Computed values

HSE06 hybrid DFT predicts that the (11-20) surface of Rb3HCl2 in P-3m1 (9.0 Å film) has an electron affinity of 0.87 eV.

GGA-PBEsol gives Ag4BaZn in P-6m2, No. 187 a C33 of 118.0 GPa, a C44 of 23.47 GPa, a VRH Poisson's ratio of 0.340, a longitudinal wave speed cL in a polycrystal of 3.535 km/s, a transverse sound velocity vt of the polycrystalline aggregate of 1.739 km/s and a Debye temperature from elastic constants of 209.6 K.

GGA-PBEsol gives a neutral vacancy on the nickel sublattice (13-fold site) in Cu2Ni7 in P-62m, No. 189 (27 atoms per supercell) an electronic DOS in a window of about ±0.4 eV centered on the Fermi energy of 1.484 states/eV per atom, a spin polarization near the Fermi level of -56.76 %, a total magnetic moment per cell of 10.78 μ_B and a maximum local spin moment of 0.695 μ_B.

SG4 predicts that the (100) surface of BaInP in Pnma (11.4 Å film) has an electronic DOS in a window of about ±0.2 eV centered on the Fermi energy of 0.438 states/eV per atom.

HSE06 hybrid DFT gives a sheet of CrPd2O6 in C2/m (2 layers) (remark: doubtful) a vacuum work function of 8.49 eV.

HSE06 hybrid DFT gives a neutral Si-on-C antisite in SnSi6C in P1 (32-atom cell, from the pure elements) (remark: doubtful: it includes the strain energy of another functional's geometry) an E_f of -1.12 eV.

HSE06 hybrid DFT gives a (110)-cut slab of ordered W0.5Mo0.5Pt2 (≈8 Å thick, Mo → Ti substitution at the outermost Mo sites) a vacuum work function of 4.86 eV.

r2SCAN meta-GGA gives C5Hf2Ta2V in Cm, No. 8 a lattice constant a of 5.492 angstrom, a b of 3.174 angstrom, a length of lattice vector c of 12.98 angstrom, a density ρ of 12.30 g/cm^3, a mean nearest-neighbour (NN) spacing of 2.218 angstrom and an average distance from Hf to its 6 nearest neighbors of 2.283 angstrom.

HSE06 hybrid DFT predicts that As substituting for Se (next to 1 Nb and 2 Ti) in a sheet of Nb2TiSe6 (1 in 18) (remark: doubtful) has a vacuum work function of 5.07 eV.

HSE06 hybrid DFT predicts that a neutral In vacancy (site 3 of 5) in In5GaAl2As8 in Pm (32-atom cell) (remark: doubtful: the moment doesn't fit the electron count, so bands are partly filled on this k-mesh) has a calculated highest occupied to lowest unoccupied eigenvalue gap of 0.000 eV, a total magnetic moment per cell of 2.001 μ_B and a maximum local spin moment of 0.399 μ_B.

r2SCAN meta-GGA predicts that GePt5 in C2/m, No. 12 has an electronic DOS in a window of about ±0.4 eV centered on the Fermi energy of 0.726 states/eV per atom.

GGA-PBEsol predicts that Hf8OsRu3Ti4 in I4/mmm, No. 139 has an electronic DOS in a window of about ±0.4 eV centered on the Fermi energy of 1.148 states/eV per atom.

GGA-PBEsol gives rocksalt scandium monoarsenide an average volume per atom of 19.8 A^3/atom. When it is measured, the volume is 20.39 Å³/atom (diffraction).

EAM (force field) predicts that Ag2AuPt in C2/m, No. 12 has an average volume per atom of 16.0 A^3/atom.

HISS predicts that a fluorine substitutional on chlorine in a sheet of Cl2Se2Zr (dopant: F, 25%) (remark: doubtful) has a VBM depth below vacuum of 6.64 eV.

r2SCAN meta-GGA predicts that In3GaAs4 in P-4m2 has a lattice constant a of 4.239 angstrom and a length of lattice vector c of 24.04 angstrom.

r2SCAN meta-GGA gives the (100) surface of In4GaP3As2 in Imm2 (6.2 Å film) a VBM depth below vacuum of 5.37 eV.

PBEsol+DMFT gives a neutral argon interstitial in NTi3 in P6_322, No. 182 (24 atoms per supercell) a largest local d moment surviving at long times in the paramagnet of 0.132 μ_B and a max. d-shell μ_inst of 1.609 μ_B.

GGA-PBEsol gives a cadmium substitutional on indium in AsGaInN in P3m1, No. 156 (on 1 of 9 sublattice sites) a substitutional energy of 0.45 eV.

DFT-LDA gives a zinc substitutional on silicon in Ir2Si in Pnma, No. 62 (on 1 of 8 sublattice sites) (remark: doubtful: it includes the strain energy of another functional's geometry) a substitutional energy of 1.52 eV.

AM05 predicts that Ir2RhY3Zn3 in P-62m, No. 189 (remark: doubtful: it includes the strain energy of another functional's geometry) has a formation energy from the elements of -0.63 eV per atom.

GGA-PBEsol gives PdNi2Ge2 in Pm (remark: without LO-TO splitting) a highest-frequency Γ mode without LO–TO splitting of 275 1/cm.

r2SCAN meta-GGA predicts that C3N2Ti6 in C2/m, No. 12 has an average distance from C to its 6 nearest neighbors of 2.131 angstrom.

HSE06 hybrid DFT predicts that the (11-20) surface of Al2PAs in R-3m (9.0 Å film) has an electronic DOS in a window of about ±0.2 eV centered on the Fermi energy of 0.092 states/eV per atom.